Within B3LYP, LaNiC2 (Amm2) is found to have a Debye characteristic temperature of 471 K. When LaNiC2 (Amm2) is measured, the Debye temperature is 450 K (orthorhombic Amm2, ceramic, calorimetric, specific heat).
Au2LaGe2 (I4/mmm, no. 139) was studied in PBE0, where its Debye characteristic temperature equals 245 K.
Er3Al5O12 (Ia-3d) was studied in r2SCAN0, where its Debye characteristic temperature equals 656 K. Measurements on it find a Debye temperature of 630 K.
Within r2SCANh, OsCa3LiO6 (R-3c, no. 167) is found to have a Debye characteristic temperature of 507 K.
Within r2SCAN0, rock-salt RbI is found to have a Debye characteristic temperature of 114 K. When RbI (Fm-3m) is measured, the Debye temperature is 108 K (NaCl structure, 298 K, from elastic constants, from room-temperature elastic constants).
monoclinic W2LuKO8 was studied in r2SCANh, where its Debye characteristic temperature equals 318 K. Experiment gives it a Debye temperature of 303 K (calorimetric, T^3 term of the low-temperature heat capacity).
Within PBE0, chalcopyrite CuInS2 (I-42d) is found to have a Debye characteristic temperature of 290 K. When it is measured, the Debye temperature is 273 K (T -> 0 K).
Within HSE06, wurtzite BeO is found to have a Debye characteristic temperature of 1283 K. Experiment gives it a Debye temperature of 1173 K.
Within HSEsol, yttrium gallium garnet (Ga5Y3O12) is found to have a Debye characteristic temperature of 589 K. Experimentally, it has a Debye temperature of 585 K (garnet, from elastic constants).
Within r2SCANh, berthierite (FeSb2S4) (Pnma) is found to have a Debye characteristic temperature of 243 K. Measurements on it find a Debye temperature of 247 K (orthorhombic berthierite, ceramic, calorimetric, heat capacity below 6 K).
B20 GaPd was studied in r2SCAN0, where its Debye characteristic temperature equals 331 K.
Within HSE06+D3, AlB2-type MnB2 (P6/mmm, no. 191) is found to have a Debye characteristic temperature of 941 K. Measurements on MnB2 (P6/mmm) find a Debye temperature of 630 K (calorimetric, low temperature, acoustic modes only convention, low-temperature heat capacity).
rock-salt LaN (Fm-3m) was studied in HSEsol, where its Debye characteristic temperature equals 430 K. Experiment gives LaN (Fm-3m) a Debye temperature of 300 K (calorimetric).
Within PBE0, ferroelectric LiTaO3 (R3c) is found to have a Debye characteristic temperature of 534 K. Experiment gives it a Debye temperature of 452 K (diffraction, tantalum-rich crystal, X-ray Debye-Waller factor).
Within HSE06, CrSmO3 (Pnma, no. 62) is found to have a Debye characteristic temperature of 558 K.
Within r2SCAN0, Mn5Si3-type Zr5Si3 (P63/mcm) is found to have a Debye characteristic temperature of 503 K. As measured, it has a Debye temperature of 434 K (calorimetric, low-temperature specific heat).
Within PBE0, rhombohedral S (remark: it relaxed far from the starting structure) is found to have a Debye characteristic temperature of 80.5 K. When S (α, orthorhombic, Fddd) is measured, the Debye temperature is 527 K (298 K).
rutile NiF2 (P42/mnm, no. 136) was studied in B3LYP, where its Debye characteristic temperature equals 463 K. As measured, it has a Debye temperature of 461.9 K (rutile, 300 K, from elastic constants, from Hill average sound velocities at room temperature, ultrasonic pulse).
zinc-blende GaSb was studied in B3LYP, where its Debye characteristic temperature equals 265 K. In experiments on it, the Debye temperature is 266 K (zincblende, 300 K).
NaBrO3 (P213, no. 198) was studied in r2SCAN0, where its Debye characteristic temperature equals 325 K. In the lab, it shows a Debye temperature of 300 K (300 K, from elastic constants, Hill average from single-crystal elastic constants, ultrasonic pulse).
Within HSE06+D3, gamma-CuI is found to have a Debye characteristic temperature of 175 K. As measured, it has a Debye temperature of 181 K (zincblende).
V2CAs (P63/mmc, no. 194) was studied in B3LYP, where its Debye characteristic temperature equals 642 K. Experiment gives it a Debye temperature of 444 K (211 MAX phase, calorimetric).
cubic BP was studied in PBE0, where its Debye characteristic temperature equals 1105 K. As measured, it has a Debye temperature of 985 K.
Within PBE0, W (Im-3m, no. 229) is found to have a Debye characteristic temperature of 411 K. When it is measured, the Debye temperature is 310 K (approximate value).